DFT results

[r2SCAN] FrRb2TaTe4 [I-42m], I-42m order: volume per atom = 46.4 Å³/atom
[r2SCAN] Hf₃TiCr₂Si₄ [Amm2, No. 38], +1% [100] uniaxial strain: volume per atom = 15.5 Å³/atom
[PET-OMat-S (machine-learned potential)] K2NiF4-type Ca2GeO4 [I4/mmm], +0.75% biaxial strain in the (001) plane: volume per atom = 12.2 Å³/atom [experiment: unstrained Ca2GeO4 (Pnma): volume = 14.46 Å³/atom (295 K, diffraction)]
[LDA] Nb₃Pd₄Si₄ [Immm, No. 71]: electronic density of states near the Fermi level (within about 0.4 eV) = 0.589 states/eV per atom
[PBEsol] CrCo₂CuN [P4/mmm, No. 123]: E_form = -0.10 eV atom⁻¹
[r2SCAN] Ag3Cu3P2S8 [P1]: hole conductivity effective mass (directional harmonic mean) = 0.819 m_e
[HSE06] ZrSnMoO6 [Cm]: magnetization M = 0.22 Bohr magnetons per atom
[PBEsol] GdPtPO [P4/nmm, No. 129]: volume per atom = 16.0 Å³/atom
[r2SCAN] Ca₂Cu₂BiSb [P4̄m2, No. 115]: theoretical Eg = 0.00 eV
[HSE06] CrWPt₆ [P6̄m2, No. 187]: volume per atom = 15.0 Å³/atom
[PBEsol] Mg4S2SeTe [P3m1]: theoretical Eg = 1.36 eV
[r2SCAN] Ge5Si4C [Imm2]: volume per atom = 19.0 Å³/atom
[HSE06] CrSn₂ [P6₂22, No. 180], under biaxial strain of +1.5% in the (0001) plane, other dimensions fixed: electronic density of states near the Fermi level (within about 0.2 eV) = 0.446 states/eV per atom, spin polarisation near the Fermi level = -9.57 %, maximum site-projected spin moment = 3.785 μ_B
[r2SCAN] Hf₄Pt₄Zn₃Cd [P1̄, No. 2], under biaxial strain of +1.2% in the (010) plane: lattice constant a = 5.024 Å, lattice parameter b = 6.865 Å, lattice parameter c = 6.999 Å, mass density = 14.15 g/cm³, avg. NN distance rNN = 2.682 Å, shortest center-to-vertex distance in the Zn coordination polyhedron = 2.602 Å
[LDA] YWO₄ [Cmmm, No. 65]: volume per atom = 12.6 Å³/atom
[HSE06] GaAl₇As₈ [Pmm2, No. 25]: theoretical Eg^dir = 2.099 eV, hole conductivity effective mass (directional harmonic mean) = 0.240 m_e